Computed values

- ZnIn<sub>2</sub>Se<sub>4</sub> (zinc indium selenide) (space group P2<sub>1</sub>/m, monoclinic): HSE06+D3 theoretical energy gap 1.79 eV; vs experimental value: ZnIn2Se4 (phase not stated): band gap = 1.82 eV (one of three discrepant reported values)
- LaH<sub>2</sub>Se<sub>2</sub>Cl (space group P2<sub>1</sub>/m, monoclinic): r2SCAN theoretical energy gap 2.51 eV
- Ra<sub>2</sub>IrH<sub>4</sub> (space group Immm, orthorhombic): r2SCAN theoretical energy gap 0.00 eV
- SmBN<sub>2</sub> (space group R-3m, rhombohedral): r2SCAN (remark: 4f levels left out) theoretical energy gap 3.03 eV
- MgTiN<sub>2</sub> (space group Pmmn, orthorhombic): HSE06 theoretical energy gap 1.98 eV
- ScBeC (space group P4/nmm, tetragonal): r2SCAN theoretical energy gap 0.00 eV
- Ru<sub>2</sub>AuAl<sub>3</sub> (space group P4/mmm, tetragonal): r2SCAN theoretical energy gap 0.00 eV
- K<sub>2</sub>InNbS<sub>4</sub> (space group I-42m, tetragonal): HSE06 theoretical energy gap 2.05 eV
- Li2B2O5 (space group P21212): HSE06 theoretical energy gap 5.22 eV
- HgCdSi2As4 (space group I-4): HSE06 theoretical energy gap 0.97 eV
- NaHgAs (space group Pbcm, orthorhombic): HSE06 theoretical energy gap 1.61 eV
- Ca<sub>2</sub>RhH<sub>7</sub> (space group Fm-3m, cubic): HSE06 theoretical energy gap 1.73 eV
- CaYPd4Au2 (space group I4/mmm): r2SCAN theoretical energy gap 0.00 eV
- LiCd<sub>2</sub>Cl<sub>5</sub> (space group P3m1, trigonal): r2SCAN+D4 theoretical energy gap 3.54 eV
- Li<sub>2</sub>LaI<sub>3</sub> (space group R-3m, rhombohedral): r2SCAN theoretical energy gap 0.00 eV
- GeWO<sub>4</sub> (space group Pmmn, orthorhombic): HSE06 theoretical energy gap 3.89 eV
- KBa2Ta3O10 (space group Amm2): HSE06 theoretical energy gap 3.29 eV; vs experimental value: KBa2Ta3O10 (phase not stated): band gap = 3.5 eV (powder)
- KTa<sub>4</sub>O<sub>8</sub>F<sub>5</sub> (space group C222<sub>1</sub>, orthorhombic): HSE06 theoretical energy gap 5.44 eV
- Si<sub>2</sub>H<sub>2</sub>Te (space group P2<sub>1</sub>/m, monoclinic): HSE06 theoretical energy gap 1.79 eV
- RbZnSb (space group P63/mmc): HSE06 theoretical energy gap 1.27 eV
- Bi2Be2O5 (space group C2/c): HSE06 theoretical energy gap 3.47 eV
- RbLuS<sub>2</sub> (space group R-3m, rhombohedral): HSE06 theoretical energy gap 3.23 eV; vs experimental value: RbLuS2 (R-3m): band gap = 4.0 eV (doped, band edge in photoluminescence excitation)
- Rb<sub>2</sub>NaAs (space group P6<sub>3</sub>/mmc, hexagonal): r2SCAN+rVV10 theoretical energy gap 0.50 eV
- AuGeSb<sub>2</sub>Se<sub>5</sub> (space group P2/m, monoclinic): HSE06 theoretical energy gap 0.49 eV